Computed values

As measured, bulk GaP0.5As0.5 (alloy, F-43m) has a band gap of 2.05 eV. Calculations on a CuPt-ordered Ga₂PAs(112̄0) slab (R3m) (4.0 Å thick) with GLLB-SC yield a computed energy band gap of 2.85 eV.
With HSE06@PBE, we obtain for the (010) surface of GeSi2 (Imm2) (17.7 Å film, hydrogen-capped) a computed energy band gap of 1.37 eV.
With HSE, we obtain for a MgGeAs₂(110) slab (I4̄2d) (10.6 Å thick) a computed energy band gap of 1.53 eV.
Experiment gives TaYO4 (P2/c) an optical gap of 5.1 eV (at an unstated temperature, from absorption and luminescence, on a powder). Calculations on TaYO₄ (P2₁/c) with GGA-PBEsol yield a computed energy band gap of 2.78 eV.
Calculations on a rutile-type MoO₂(001) slab (4.0 Å thick) with r²SCAN yield a computed energy band gap of 0.00 eV.
Calculations on GaSc3N4 (Cmmm) with r²SCANh yield a computed energy band gap of 1.59 eV.
Calculations on a SnGe₃(100) slab (Pmn2₁) (8.4-Å-thick slab passivated with hydrogen) with GGA-PBE yield a computed energy band gap of 1.18 eV.
As measured, bulk InGaS3 (P61) has a band gap of 2.73 eV (imaging spectroscopic ellipsometry). Calculations on the (11-20) surface of InGaS3 (R3c) (12.7 Å film) with PBE0@PBE yield a computed energy band gap of 3.16 eV.
With r²SCAN, we obtain for ZnAuTi₂Hf₂ (Cm) a computed energy band gap of 0.00 eV.
Calculations on AlScYLaO₆ (I4̄) with LAK yield a computed energy band gap of 4.15 eV.
When SnSe2 (P-3m1) is measured, the band gap is 1.0 eV. Calculations on 1T-SnSe2 (P-3m1) with PBE+D3(BJ) yield a computed energy band gap of 0.33 eV.
With HSE03, we obtain for ZrGe2O6 (C222) a computed energy band gap of 5.64 eV.